Calculations on ZnS [P63/mmc] with DFT (PBE) yield a formation energy of -0.47 eV atom⁻¹. Experiment gives ZnS (phase not stated) a formation enthalpy of -205.98 kJ/mol (298.15 K).
Calculations on RuTiO4 [Pmn2_1] ([001] axis strained uniaxially by -0.75%) with DFT (PBEsol) yield a magnetization M of 0.01 μB per atom.
Calculations on ordered Ga0.75Al0.25As [Amm2] with DFT (PBE) yield a volume per atom of 23.9 A^3/atom.
Calculations on CuCo5Ru [P-6m2] with SevenNet-l3i5 (machine-learned potential) yield a volume per atom of 11.7 A^3/atom.
Calculations on VW2NbSi5 [Cm] with r2SCAN meta-GGA yield a density of 8.612 g/cm3, an average nearest-neighbor distance ⟨dNN⟩ of 2.621 Å, a length of lattice vector a of 8.587 Å, a b-axis length of 3.224 Å, a unit-cell parameter c of 9.751 Å and a lattice angle β of the conventional cell of 111.4 °.
Calculations on AlAgAu [R3m] (shear strain of +3.6% between the [0001] and [11-20] directions) with WC yield an electronic DOS in a window of about ±0.2 eV centered on the Fermi energy of 0.251 states/eV per atom and an average Fermi velocity of 10.48 10⁵ m/s.
With DFT (PBEsol), we obtain for ordered Ga0.75Al0.25N [P-43m] ([111] axis strained uniaxially by -1%) a length of lattice vector a of 4.457 Å, a density of 5.481 g/cm3, an average nearest-neighbor distance ⟨dNN⟩ of 1.908 Å, a minimum first-shell distance around Ga of 1.937 Å, a d_max from Ga to its first coordination shell of 1.945 Å and an avg. transverse strain εT of 0.182 %.
With DFT (PBE), we obtain for ZrP2S6 [Fdd2] (ε_biax = +2.4% in the (100) plane, all other strains zero) (remark: doubtful: the k-points may have missed a band edge, or a crossing of bands) an effective mass of electrons of 1.59 m₀.
Calculations on ZrIn3 [Pm-3m] with PET-MAD-S 1.6 (machine-learned potential) yield a longitudinal acoustic velocity (polycrystalline average) of 3.220 km/s, an isotropic aggregate VS of 1.243 km/s and a Debye temperature from elastic wave velocities of 148.9 K.
With DFT-LDA, we obtain for antiperovskite Li3OCl ((111) plane strained biaxially by +2.25%) a one-third of the trace of the high-frequency dielectric tensor of 3.225.
Calculations on Al2AsBi [P-4m2] with PBE+D3(BJ) yield a C44 of 36.67 GPa, a Poisson's ratio (Hill) of 0.275, a longitudinal acoustic velocity (polycrystalline average) of 4.286 km/s, an isotropic aggregate VS of 2.388 km/s and a Debye temperature from elastic wave velocities of 263.5 K.
With DFT (PBEsol), we obtain for Fe2LaAsN [Cmcm] ((100) plane strained biaxially by -1%) a length of lattice vector a of 3.862 Å, a b-axis length of 10.59 Å, a unit-cell parameter c of 6.758 Å, a density of 8.159 g/cm3, an average nearest-neighbor distance ⟨dNN⟩ of 2.051 Å and a minimum first-shell distance around As of 2.384 Å. Experiment gives Fe2LaAsN (Cmcm) a = 3.799, b = 11.115, c = 7.187 Å (300 K, powder X-ray diffraction, on the paper's own axes).
Calculations on ordered Cd0.5Zn0.5O [P3m1] ([0001] axis strained uniaxially by -1%) with PET-OMat-S+D3(BJ) (machine-learned potential) yield a strain energy of 0.591 meV/atom and a longitudinal stress in uniaxial tension (+) or compression (−) of -1.312 GPa.
Calculations on 33R-SiC ([1-100] axis strained uniaxially by -0.5%) with DFT (PBE) yield a volume per atom of 10.5 A^3/atom. Experimentally, unstrained SiC (P3m1) has a volume of 10.33 Å³/atom (diffraction).
Calculations on beta-NaFeO2-type MgSiN2 (cell parameters taken from MnSiN2) with r2SCAN meta-GGA yield a harmonic average of the effective mass of holes over crystal directions of 1.458 m₀.
With HSE06@PBE, we obtain for ordered Ge0.25Si0.75O2 [Cmmm] ((010) plane strained biaxially by +1.5%) a calculated E_gap of 5.19 eV.